## monoclinic Hf5Sn2S12 [#12]
DFT (PBE) results
calculated least direct gap: 1.13 eV

## orthorhombic KF·2H2O [#26]
an optimally tuned hybrid (PBE-based) results
calculated excess of the least direct gap over the band gap, by the optimally tuned hybrid: 0.22 eV
tuned share of exact exchange at short range: 45.4 %
spread of the Wannier function that it's tuned on: 0.88 Å²

## trigonal SrPa2O6 [#164]
the Bethe-Salpeter equation (on r2SCAN's bands) results
binding energy of the lowest singlet exciton by the Bethe-Salpeter equation: 1.021 eV
height of the first bright exciton above the lowest singlet: 0.000 meV
total oscillator strength of the first bright exciton: 0.26 per nm³
best-polarised oscillator strength of the first bright exciton: 0.4 per nm³
height of the lowest singlet exciton above the lowest triplet: 296.5 meV

## tetragonal lutetium oxychloride (LuOCl) [#129]
HSE06+D3 results
volume: 16 Å³ per atom

## rhombohedral cobalt metasilicate (CoSiO3) [#148]
r2SCAN+U results
density: 4.99 g/cm³
energy above competing phases: 90 meV/atom
experiment: CoSiO3 (orthopyroxene, Pbca): density = 4.222 g/cm³

## Ca7Mg6 [P6/mmm]
DFT (r2SCAN) results
net moment: 0.0 μB per atom

## Ruddlesden-Popper Ba2ZrO4 [I4/mmm]
hybrid DFT (HSE06) results
calculated least direct gap: 4.81 eV
density: 6.07 g/cm³
energy above competing phases: -10 meV/atom

## tetragonal Cs2ZnCo2S4 [#134]
DFT (r2SCAN) results
volume: 25 Å³ per atom

## trigonal AgGaSeS [#145]
DFT (PBE) results
density: 5.20 g/cm³
energy above competing phases: 83 meV/atom
cohesive energy: 3.11 eV/atom

## tetragonal CaSc2ON2 [#139]
DFT (r2SCAN) results
density: 3.96 g/cm³
energy above competing phases: 94 meV/atom
cohesive energy: 6.19 eV/atom

## rhombohedral Y4CO2Se2 [#166]
DFT (r2SCAN) results
net moment: 0.0 μB per atom

## monoclinic RuPSe [#14]
DFT (r2SCAN) results
energy given off on taking up O2: 4.95 eV per molecule
mass that the first step takes up as O2: 19.5 %

## cubic Ni2AlSi [#225]
DFT (PBE) results
net moment: 0.0 μB per atom

## tetragonal ScIr4InAs [#123]
DFT (r2SCAN) results
shear modulus: 57 GPa
Young's modulus: 157 GPa

## trigonal La2SnCl2 [#164]
r2SCAN+rVV10 results
density: 5.09 g/cm³
energy above competing phases: 24 meV/atom
cohesive energy: 4.87 eV/atom

## tetragonal ordered Cs0.5Li0.5Br [#129]
DFT (r2SCAN) results
net moment: 0.0 μB per atom

## cubic HoIn3 [#221]
DFT (PBE) results
volume: 25 Å³ per atom
experiment: volume = 23.86 Å³/atom (diffraction)

## CsNaSe [P4/nmm]
r2SCAN+rVV10 results
volume: 33 Å³ per atom
experiment: volume = 33.56 Å³/atom (diffraction)

## orthorhombic Y2NiPt [#38]
DFT (r2SCAN) results
volume: 21 Å³ per atom

## monoclinic Ta2NiTe3 [#12]
r2SCAN+rVV10 results
energy of formation: -0.4 eV per atom

## VCo5PdPt [Amm2]
DFT (r2SCAN) results
net moment: 0.9 μB per atom

## cubic PbTaO3 [#227]
DFT (PBE) results
net moment: 0.0 μB per atom

## monoclinic NaLi2AlH6 [#7]
DFT (r2SCAN) results
net moment: 0.0 μB per atom

## Sc2Te3 [R-3m]
r2SCAN+rVV10 results
volume: 30 Å³ per atom
experiment: Sc2Te3 (Fddd): volume = 29.41 Å³/atom (298 K, diffraction)